Simulation summary

DFT-PBEsol run on NpTeO₅, 2D sheet finished: mean distance to the nearest neighbour = 1.863 Å, height between the outermost atoms = 3.534 Å, lattice constant a = 3.968 Å, lattice constant b = 10.93 Å, mean distance from the Te site to its 3 nearest neighbours = 1.947 Å
PET-OMAD-S (machine-learned potential) run on Ga₈N₃Sb₅ (space group P3m1, trigonal) finished: volume = 21.5 Å³ per atom
HSEsol run on Cr₄SnS₈ (space group F4̄3m, cubic), spins tetrahedral finished: magnetic moment = 0.00 μB per atom
BLYP run on Mo₃TaC₂N₂ (space group R3̄m, rhombohedral), on the lattice of Zr3TaC2N2 finished: density of states within about 0.2 eV of the Fermi level = 0.822 states/eV per atom
DFT-r2SCAN run on Sc3ZrPt2 (space group P4/mmm) finished: volume = 19.6 Å³ per atom
PET-OMat-S (machine-learned potential) run on MnB4 (space group Immm), -1.2% biaxial strain in the (100) plane finished: volume = 7.2 Å³ per atom; vs experiment: unstrained MnB4 (C2/m): volume = 7.33 Å³/atom (diffraction)
GFN1-xTB (tight binding) run on PtNi7Si8 (space group Cm) (remark: doubtful: it relaxed to a cell whose proportions differ from the given one's by over 8%) finished: volume = 14.2 Å³ per atom
DFT-HSE06 run on HfWSi₂C₄ (space group P3m1, trigonal), P3m1 order with 40% unlike pairs finished: density of states within about 0.4 eV of the Fermi level = 0.231 states/eV per atom
r²SCAN+rVV10 run on Cr2OSBr2 (space group Pmmn), at 0.5 GPa finished: largest spin moment on one atom = 2.750 μB
mBJ run on InS (space group Pnnm) finished: median energy of the optical transitions = 5.092 eV
DFT-r2SCAN run on PdCu4Ag2In2 (space group C2/m) finished: volume = 15.3 Å³ per atom
DFT (LDA) run on VFeCoRh (space group Pmmm, orthorhombic) finished: density of states within about 0.2 eV of the Fermi level = 0.927 states/eV per atom, mean Fermi velocity = 3.247 10⁵ m/s, spin polarisation near the Fermi level = -21.76 %, largest spin moment on one atom = 1.118 μB
DFT-HSE06 run on AlAuB₄ (space group P6/mmm, hexagonal), at 12 GPa finished: theoretical band gap = 0.00 eV
DFT-r2SCAN run on Ag₂Zn₃In₃ (space group R32, rhombohedral), on the lattice of Ag2Zn3Al3 finished: bulk modulus = 175 GPa
RPA@r²SCAN run on CrTi₃C₂N₂ (space group P3m1, trigonal) finished: formation energy = -0.73 eV per atom
MACE-MPA-0 (machine-learned potential) run on ScU₃Cu₈Si₈ (space group I4mm, tetragonal), +4.5% biaxial strain in the (001) plane finished: volume = 16.1 Å³ per atom
DFT-PBEsol run on TiSi₂O₆ (space group C2, monoclinic) finished: density = 2.502 g/cm³, mean distance to the nearest neighbour = 1.647 Å, lattice constant a = 9.405 Å, lattice constant b = 4.965 Å, lattice constant c = 5.688 Å, β of the conventional cell = 91.39 °
r²SCAN+D3(BJ) run on C₃H₆NSb (space group C2/c, monoclinic), at 3 GPa (remark: without LO-TO splitting) finished: highest zone-center phonon = 3206 cm⁻¹
DFT-r2SCAN run on ordered Cs₀.₅Rb₁.₅PbSb₂ (space group Amm2, orthorhombic) (remark: doubtful) finished: density of states within about 0.2 eV of the Fermi level = 0.764 states/eV per atom
rVV10 run on Fe2PtNiN (space group P4/mmm) finished: theoretical band gap = 0.00 eV
DFT-PBEsol run on Fe3O4 (space group Cmcm), at 15 GPa (remark: not the ground state) finished: theoretical band gap = 0.00 eV
DFT-PBEsol run on Na2YSbO4 (space group P2/m) finished: electron effective mass = 0.43 electron masses
DFT-HSE06 run on MgScAlTe₄ (space group I4̄, tetragonal), +1% uniaxial strain along [110], other dimensions held finished: theoretical smallest direct gap = 2.486 eV, energy relative to the unstrained cell = 0.463 meV/atom, uniaxial stress, positive in tension = 0.447 GPa
MEAM (force field) run on iron palladium (space group R3̄m, rhombohedral) finished: elastic Debye temperature = 308.5 K
DFT-HSE06 run on VPd5Te (space group P4/mmm), +0.75% uniaxial strain along [001] finished: magnetic moment = 0.00 μB per atom
WC run on Ba₂Li₆In (space group P3̄m1, trigonal) finished: density of states within about 0.2 eV of the Fermi level = 0.571 states/eV per atom
AK13 run on Sb₄Ta₂O₁₁ (space group P1̄, triclinic) (remark: doubtful) finished: electron effective mass = 1.47 electron masses
rev-vdW-DF2 run on CTe2 (space group Pa-3) (remark: doubtful: two programs disagree under rev-vdW-DF2) finished: theoretical smallest direct gap = 1.215 eV
MS1 run on MnNi₆Sn (space group P4/mmm, tetragonal) finished: density of states within about 0.2 eV of the Fermi level = 0.497 states/eV per atom, spin polarisation near the Fermi level = -21.74 %, largest spin moment on one atom = 3.624 μB
r²SCAN+D3(BJ) run on C₁₀H₁₀Ru (space group Pnma, orthorhombic) finished: volume = 9.1 Å³ per atom; vs experiment: volume = 9.71 Å³/atom (292 K, diffraction)
r²SCAN+D3(BJ) run on C₈H₁₀N₂ (space group P2₁/c, monoclinic) finished: theoretical band gap = 6.50 eV
DFT-r2SCAN run on MgAg₄As₂ (space group R3̄m, rhombohedral) finished: volume = 18.4 Å³ per atom